{"formula": "rhombohedral ScIn2AlN4", "sg": "R-3m", "case": "under biaxial strain of +1.2% in the (0001) plane", "xc": "DFT-PBEsol", "length of lattice vector a [angstrom]": 3.201, "lattice parameter c [angstrom]": 30.68, "ρ [g cm⁻³]": 6.544, "mean nearest-neighbour distance [angstrom]": 2.215, "d_min(Sc–first shell) [angstrom]": 2.225, "distance from scandium to the furthest atom in its first coordination sphere [angstrom]": 2.225}
{"formula": "rhombohedral SnSb2Te4", "sg": "R-3m", "lab value": "a = 4.296, c = 41.542 Å (powder X-ray diffraction at room temperature), density = 6.493 g/cm³ (trigonal, calculated from lattice parameters)", "xc": "r2SCAN+rVV10", "length of lattice vector a [angstrom]": 4.337, "lattice parameter c [angstrom]": 41.87, "ρ [g cm⁻³]": 6.373, "mean nearest-neighbour distance [angstrom]": 3.059}
{"formula": "orthorhombic GaAlNAs", "sg": "P2221", "case": "under biaxial strain of -2% in the (010) plane", "xc": "DFT-r2SCAN", "length of lattice vector a [angstrom]": 4.929, "b [angstrom]": 5.151, "lattice parameter c [angstrom]": 4.963, "ρ [g cm⁻³]": 4.892, "mean nearest-neighbour distance [angstrom]": 2.083, "d_min(Ga–first shell) [angstrom]": 2.075}
{"formula": "hexagonal ZrSiC2", "sg": "P63mc", "case": "under biaxial strain of -1.5% in the (0001) plane", "xc": "DFT-HSE06", "length of lattice vector a [angstrom]": 3.253, "lattice parameter c [angstrom]": 11.29, "ρ [g cm⁻³]": 4.602, "mean nearest-neighbour distance [angstrom]": 1.961, "d_min(C–first shell) [angstrom]": 1.893, "distance from carbon to the furthest atom in its first coordination sphere [angstrom]": 2.098}
{"formula": "tetragonal Al2SnSe", "sg": "I-42d", "xc": "DFT-r2SCAN", "length of lattice vector a [angstrom]": 5.968, "lattice parameter c [angstrom]": 12.09, "ρ [g cm⁻³]": 3.882, "mean nearest-neighbour distance [angstrom]": 2.580, "d_min(Se–first shell) [angstrom]": 2.565, "distance from selenium to the furthest atom in its first coordination sphere [angstrom]": 2.565}
{"formula": "rhombohedral RbYIn2Cl6", "sg": "R3", "xc": "DFT-PBEsol", "length of lattice vector a [angstrom]": 7.724, "lattice parameter c [angstrom]": 19.43, "ρ [g cm⁻³]": 3.060, "mean nearest-neighbour distance [angstrom]": 2.772}
{"formula": "LN-type ZnTiO3", "lab value": "a = 5.095, c = 13.718 Å (powder X-ray diffraction); ZnTiO3 (R-3): density = 5.16 g/cm³", "xc": "DFT-r2SCAN", "length of lattice vector a [angstrom]": 5.083, "lattice parameter c [angstrom]": 13.75, "ρ [g cm⁻³]": 5.222, "mean nearest-neighbour distance [angstrom]": 1.889}
{"formula": "cubic AgInC4N4", "sg": "P-43m", "case": "3 GPa", "xc": "DFT-r2SCAN", "length of lattice vector a [angstrom]": 6.232, "ρ [g cm⁻³]": 2.242, "mean nearest-neighbour distance [angstrom]": 1.344, "d_min(Ag–first shell) [angstrom]": 2.141, "distance from silver to the furthest atom in its first coordination sphere [angstrom]": 2.141, "volumetric change [%]": -7.761}
{"formula": "hexagonal CaPt6B2", "sg": "P6/mmm", "xc": "DFT-r2SCAN", "length of lattice vector a [angstrom]": 5.560, "lattice parameter c [angstrom]": 5.486, "ρ [g cm⁻³]": 13.93, "mean nearest-neighbour distance [angstrom]": 2.238}
{"formula": "Hg5Se2Te3", "sg": "R3m", "case": "+0.75% uniaxial strain along [1-100]", "xc": "DFT-r2SCAN", "length of lattice vector a [angstrom]": 4.563, "lattice parameter c [angstrom]": 55.45, "ρ [g cm⁻³]": 7.736, "mean nearest-neighbour distance [angstrom]": 2.756, "d_min(Se–first shell) [angstrom]": 2.671, "distance from selenium to the furthest atom in its first coordination sphere [angstrom]": 2.744}
{"formula": "tetragonal Sc2RuAg2", "sg": "I4/mmm", "xc": "DFT-PBEsol", "length of lattice vector a [angstrom]": 3.298, "lattice parameter c [angstrom]": 15.82, "ρ [g cm⁻³]": 7.851, "mean nearest-neighbour distance [angstrom]": 2.783, "mean interatomic distance between ruthenium and its 8 nearest neighbouring atoms [angstrom]": 2.770}
{"formula": "berndtite (SnS2)", "sg": "P-3m1", "lab value": "a = 3.646, c = 5.893 Å (trigonal layered, single crystal, single-crystal XRD), density = 4.5 g/cm³ (288 to 298 K)", "xc": "r2SCAN+rVV10", "length of lattice vector a [angstrom]": 3.662, "lattice parameter c [angstrom]": 5.957, "ρ [g cm⁻³]": 4.389, "mean nearest-neighbour distance [angstrom]": 2.572}
{"formula": "orthorhombic SrLaAgSe3", "sg": "Cmcm", "xc": "DFT-r2SCAN", "length of lattice vector a [angstrom]": 4.294, "b [angstrom]": 13.91, "lattice parameter c [angstrom]": 11.17, "ρ [g cm⁻³]": 5.686, "mean nearest-neighbour distance [angstrom]": 2.786}
{"formula": "triclinic Cu2ZnSnS3Se", "sg": "P1", "xc": "DFT-r2SCAN", "length of lattice vector a [angstrom]": 5.480, "b [angstrom]": 5.485, "lattice parameter c [angstrom]": 6.709, "ρ [g cm⁻³]": 4.902, "mean nearest-neighbour distance [angstrom]": 2.335}
{"formula": "NbW3", "sg": "Immm", "case": "at 8 GPa", "xc": "DFT-r2SCAN", "length of lattice vector a [angstrom]": 3.165, "b [angstrom]": 4.481, "lattice parameter c [angstrom]": 8.969, "ρ [g cm⁻³]": 16.83, "mean nearest-neighbour distance [angstrom]": 2.731}
{"formula": "trigonal Co2Al2Si", "sg": "P-3m1", "case": "+1% strain applied along the [0001] axis", "xc": "DFT-r2SCAN", "length of lattice vector a [angstrom]": 3.853, "lattice parameter c [angstrom]": 4.955, "ρ [g cm⁻³]": 5.211, "mean nearest-neighbour distance [angstrom]": 2.374, "d_min(Al–first shell) [angstrom]": 2.443, "distance from aluminum to the furthest atom in its first coordination sphere [angstrom]": 2.836}